Computed values

1. Y2O2Te (Amm2): r2SCAN density 5.49 g/cm³, energy above competing phases 28 meV/atom, cohesive energy 6.47 eV/atom
2. wurtzite-derived CdGeN$_2$: r2SCAN+rVV10 shear modulus 75 GPa, Young's modulus 195 GPa
3. tetragonal Al$_{14}$Sr$_{12}$O$_{33}$ (I$\bar{4}$): HSE06 computed band gap 2.84 eV
4. LiBiSc2Mo6O24 (P21): r2SCAN density 3.58 g/cm³, energy above competing phases 68 meV/atom, cohesive energy 5.58 eV/atom
5. monoclinic U$_2$Sr$_3$N$_6$ (C2/m): r2SCAN net moment 0.00 μB per atom
6. monoclinic Al$_3$GaO$_6$ (P2$_1$), (010)-oriented surface: r2SCAN surface energy 1.55 J/m²
7. trigonal Al$_2$BaC$_2$ (P$\bar{3}$m1), elements: metals: r2SCAN energy of the cheapest swap of two unlike atoms 3.60 eV
8. scheelite-type ReRbO$_4$: DD-RSH-CAM with spin-orbit coupling computed band gap 8.39 eV
9. rhombohedral InPF$_6$ (R$\bar{3}$): r2SCAN energy of formation -2.63 eV per atom
10. HgZn3Te4 (Pmc21): r2SCAN+rVV10 density 6.35 g/cm³, energy above competing phases 15 meV/atom, cohesive energy 2.40 eV/atom
11. rhombohedral BiRbF$_4$ (R$\bar{3}$m), element: F, temperature: 800, vacancies: 0: PET-MAD corrected by r2SCAN+U, by classical dynamics log10 of F's tracer diffusion coefficient (or its upper limit) at 800 K in the perfect crystal, in dynamics under a potential corrected by DFT -5.06 cm²/s, log ionic conductivity of F (or its upper limit) at 800 K in the perfect crystal 0.02 log₁₀ of S/cm, activation energy of F's diffusion in the perfect crystal, in dynamics under a potential corrected by DFT 0.20 eV
12. Nb3Al2C2 (P-6m2), (0001) surface: r2SCAN surface energy 1.31 J/m²
13. TlZnScSe3 (R3m), gap: HSE06, wavelength: 589, thickness: 500: r2SCAN with independent particles and HSE06's gap spread of the onset of absorption between polarisations 0.37 eV, absorption coefficient at 589 nm 0.00 per μm, limiting solar efficiency of a film 500 nm thick 10.1 %, electronic permittivity by independent particles 7.72
14. RbLaIr4Si4 (P4/mmm): r2SCAN energy of formation -0.81 eV per atom
15. Sc2Te3 (C2/m): r2SCAN+rVV10 energy of formation -1.40 eV per atom
16. hexagonal Ca$_4$Ba$_3$H$_{12}$Cl$_2$ (P$\bar{6}$), (0001)-oriented surface: r2SCAN surface energy 0.49 J/m²
17. tetragonal Pt$_2$CoV (I4/mmm): r2SCAN density 15.12 g/cm³, energy above competing phases 11 meV/atom, cohesive energy 5.64 eV/atom, states at Fermi level 0.59 per eV per atom
18. tetragonal GaZn$_2$Li$_5$N$_4$ (I$\bar{4}$): r2SCAN shear modulus 93 GPa, Young's modulus 220 GPa
19. cubic Ti$_8$Ra$_7$O$_{24}$ (Pm$\bar{3}$m): r2SCAN+rVV10 energy of formation -3.19 eV per atom
20. tetragonal Mg$_3$Y$_2$Ge$_3$O$_{12}$ (I4$_1$/acd): r2SCAN computed band gap 4.17 eV
21. tetragonal Al$_2$SiS (I$\bar{4}$2d): HSE06 volume 21.6 Å³ per atom
22. tetragonal Bi$_3$O$_4$I (P4/mmm), Bi-site Sr ($\mathrm{Sr_{Bi}}$): the study of a defect (r2SCAN+rVV10, against HSE06's band edges) defect's formation energy in mid-gap, under the growth that favours it 0.93 eV
23. ZrFeCo (Imma), (103) surface: r2SCAN work function 4.04 eV
24. monoclinic PdIrAs$_4$ (P2$_1$/c): r2SCAN+rVV10 energy of formation -0.41 eV per atom
25. Ni2Pd4Pt3 (Cmmm), interstitial H: r2SCAN binding energy of one added H atom 0.07 eV, volume that one added H atom takes up 3.7 Å³, change of the cell's net moment with one H atom added -0.63 μB, net moment lost on adding one H atom 0.63 μB
26. InBO3 (P-62c): QSGW with the vertex band gap by QSGW with the vertex 5.58 eV, least direct gap by QSGW with the vertex 5.80 eV [experiment: InBO3 (calcite type, R-3c): band gap 5.3 eV (powder)]
27. tetragonal ZrBaN$_2$ (P4/nmm): HSE06 computed least direct gap 2.05 eV, computed band gap with spin-orbit coupling 1.99 eV [experiment: smallest direct gap 1.99 eV (298 K, diffuse reflectance), band gap 1.97 eV (polycrystal, optical absorption edge)]
28. triclinic Hg$_{10}$GeTcSe$_4$S$_8$ (P1): r2SCAN+rVV10 energy of formation -0.11 eV per atom
29. monoclinic TaBiLi$_2$O$_6$ (Pc): HSE06 computed band gap 2.34 eV
30. monoclinic In$_2$O$_3$ (C2/m): HSE06 net moment 0.00 μB per atom
31. tetragonal ZnMgSe$_2$ (P$\bar{4}$m2), (118)-oriented surface: r2SCAN surface energy 0.47 J/m²
32. CsLiAl4Sb2Te4 (P1): HSE06 computed band gap 1.86 eV